{"formula": "GaBi", "case": "thin film exposing the (110) face, around 9 Å in thickness", "xc": "r²SCAN", "computed electronic band gap [eV]": 0.28}
{"formula": "SiSn", "sg": "P-6m2", "xc": "PBEsol+D3(BJ)", "remark": "doubtful: the gap is so narrow that the bands may be crossed or inverted", "computed electronic band gap [eV]": 0.13}
{"formula": "SbNbS4", "sg": "P2/m", "xc": "LDA", "computed electronic band gap [eV]": 0.00}
{"formula": "WMoSe4", "sg": "Pmmn", "case": "atomically thin sheet, 1 ML", "xc": "HSE06@PBE", "computed electronic band gap [eV]": 2.04, "lab value": "Mo0.5W0.5Se2 (monolayer, P63/mmc): optical gap 1.57 eV (monolayer, 300 K, photoluminescence)"}
{"formula": "BiSbS3", "sg": "R3m", "xc": "HSE06@PBE", "computed electronic band gap [eV]": 0.81}
{"formula": "KI", "sg": "Pm-3m", "case": "(110) surface, 9.2 Å film", "xc": "PBE0@PBE", "computed electronic band gap [eV]": 4.62, "lab value": "bulk KI (rocksalt, Fm-3m): band gap 6.0 eV"}
{"formula": "LiGaAsI", "sg": "R3m", "xc": "r²SCAN", "computed electronic band gap [eV]": 1.06}
{"formula": "B2 ScAg", "case": "(110) face, 7.3 Å thick", "xc": "PBE", "computed electronic band gap [eV]": 0.00}
{"formula": "BaSn", "sg": "Cmcm", "case": "(001) face, 11.8 Å thick", "xc": "PBE", "computed electronic band gap [eV]": 0.00}
{"formula": "HfPtSi", "sg": "Pnma", "xc": "r²SCAN", "computed electronic band gap [eV]": 0.00}
{"formula": "InGaP2", "sg": "P3m1", "case": "(11-20) surface, 4.0 Å film", "xc": "HSE06", "computed electronic band gap [eV]": 2.64, "lab value": "bulk InGaP2 (alloy, F-43m): band gap 1.9 eV (295 K)"}
{"formula": "MoSiC2", "sg": "P6_3mc", "case": "(11-20) face, 4.6 Å thick", "xc": "r²SCAN", "computed electronic band gap [eV]": 0.00}
{"formula": "α-Fe2O3", "case": "(0001) face, 8.8 Å thick", "xc": "LDA", "computed electronic band gap [eV]": 0.00, "lab value": "bulk Fe2O3 (hematite, R-3c): band gap 2.2 eV (direct)"}
{"formula": "tellurobismuthite (Bi2Te3)", "case": "atomically thin sheet, 1 ML", "xc": "r²SCAN+D3(BJ)", "computed electronic band gap [eV]": 1.31, "lab value": "Bi2Te3 (rhombohedral tetradymite, R-3m): band gap 0.14 eV (film, 10 layers, 300 K, ARPES)"}
{"formula": "InGaNAs", "sg": "R3m", "xc": "r²SCAN+D3(BJ)", "computed electronic band gap [eV]": 0.00}
{"formula": "HfZrTi2O8", "sg": "Pmmm", "xc": "r²SCAN", "computed electronic band gap [eV]": 2.27}